r2SCAN+rVV10 run on monoclinic CeWO3N [No. 9] finished: formation enthalpy = -2.53 eV per atom
r2SCAN+rVV10 with independent particles and HSE06's gap, at 589 nm run on monoclinic Eu2H3S3Cl [No. 6], gap: HSE06, wavelength: 589, thickness: 500 finished: refractive index at 589 nm = 2.10, double refraction for 589 nm light = 0.067
HSE run on orthorhombic Ca3SiH2 [No. 63] finished: theoretical Eg (direct) = 0.80 eV
r²SCAN run on Ti2VN3 [I4/mmm], no spin finished: ρ_calc = 5.67 g/cc, E_coh per atom = 6.42 eV per atom, N(EF) = 0.498 per eV per atom
HSE06+D3 run on monoclinic Tl5Lu3Y2O10 [No. 12] finished: formation enthalpy = -2.51 eV per atom
HSE06 with spin-orbit coupling run on monoclinic TlLuMg3S5 [No. 10] finished: offset of the lowest direct bandgap above the fundamental bandgap (HSE06 hybrid functional with spin–orbit interaction) = 0.00 eV, decrease in the HSE06 bandgap on including SOC = 0.14 eV
r2SCAN0 run on tetragonal RaBa2Cl6 [No. 139] finished: V/N = 33.6 Å3/atom
r²SCAN run on monoclinic CoMnSe3 [No. 9] finished: total magnetic moment per atom = 0.00 Bohr magnetons per atom
r²SCAN run on monoclinic CsNi(SeH)Se [No. 11] finished: total magnetic moment per atom = 0.00 Bohr magnetons per atom
r2SCAN+U run on monoclinic Mn2NbO3F3 [No. 4] finished: largest atom-resolved magnetic moment = 4.17 Bohr magnetons, saturation magnetization = 0.00 T, energetic preference for ferromagnetism over the lowest-lying alternative ordering = -17 meV per magnetic atom
r2SCAN+rVV10 run on tetragonal Lu2SnTe4 [No. 91] finished: total magnetic moment per atom = 0.00 Bohr magnetons per atom
r²SCAN run on tetragonal gadolinium disilicide finished: V/N = 19.4 Å3/atom
r2SCAN+U run on orthorhombic Ba5Mn2O9 [No. 44] finished: ρ_calc = 6.08 g/cc
r²SCAN run on triclinic Li4CaZnFe4O10 [No. 1] finished: theoretical electronic band gap = 2.50 eV
r²SCAN run on orthorhombic CsAu2As [No. 62] finished: ρ_calc = 7.60 g/cc, E_compound − E_competing phases = -12 meV/atom, E_coh per atom = 3.06 eV per atom
GGA-PBEsol run on cubic Ti3Ru [No. 225] finished: largest atom-resolved magnetic moment = 0.67 Bohr magnetons, saturation magnetization = 0.00 T, magnitude of the spin polarisation P at the Fermi energy = 0.0 %, energetic preference for ferromagnetism over the lowest-lying alternative ordering = -15 meV per magnetic atom
r²SCAN run on orthorhombic RbAuSb [No. 63] finished: theoretical Eg (direct) = 1.32 eV
HSE run on tetragonal beryllium orthosilicate [No. 122] finished: theoretical Eg (direct) = 8.13 eV; vs expt.: Be2SiO4 (R-3): band gap 8.5 eV (single crystal, 300 K, estimate from VUV reflection and luminescence excitation spectra)
GGA-PBE run on hexagonal UOs3B2 [No. 191] finished: V/N = 13.3 Å3/atom; vs expt.: volume 13.10 Å³/atom (diffraction)
HSE run on AgTaO3 [R-3c] finished: total magnetic moment per atom = 0.00 Bohr magnetons per atom
r²SCAN run on perovskite LaZrO2N finished: total magnetic moment per atom = 0.00 Bohr magnetons per atom
r²SCAN run on monoclinic Na5SbO5 [No. 12] finished: total magnetic moment per atom = 0.00 Bohr magnetons per atom
r2SCAN+U run on Ga2Cr3O8 [P-1] finished: V/N = 9.7 Å3/atom
r2SCAN+U run on monoclinic Yb2Be2NiSi2O10 [No. 14] finished: theoretical electronic band gap = 0.45 eV
r²SCAN run on monoclinic NaScGe2O6 [No. 15] finished: total magnetic moment per atom = 0.00 Bohr magnetons per atom
r²SCAN run on cubic Os2TiGe [No. 225] finished: G = 133 GPa, Young modulus = 344 GPa
r²SCAN run on orthorhombic Cr2Be3Si [No. 63] finished: largest atom-resolved magnetic moment = 2.09 Bohr magnetons, saturation magnetization = 0.00 T, magnitude of the spin polarisation P at the Fermi energy = 0.0 %, energetic preference for ferromagnetism over the lowest-lying alternative ordering = -122 meV per magnetic atom
r²SCAN run on cubic MnCoIrGe [No. 216] finished: total magnetic moment per atom = 1.25 Bohr magnetons per atom
DD-r2SCANH with spin-orbit coupling run on CdP4 [P21/c] finished: Eg^dir − Eg (DD-r2SCANH) = 0.19 eV
r²SCAN run on rhombohedral lithium zirconium nitride [No. 166] finished: total magnetic moment per atom = 0.00 Bohr magnetons per atom
r2SCAN+rVV10 run on CdI2-type nickel(IV) oxide finished: ρ_calc = 5.22 g/cc, E_coh per atom = 4.46 eV per atom
HSEsol run on α-dimagnesium tricarbide finished: V/N = 12.3 Å3/atom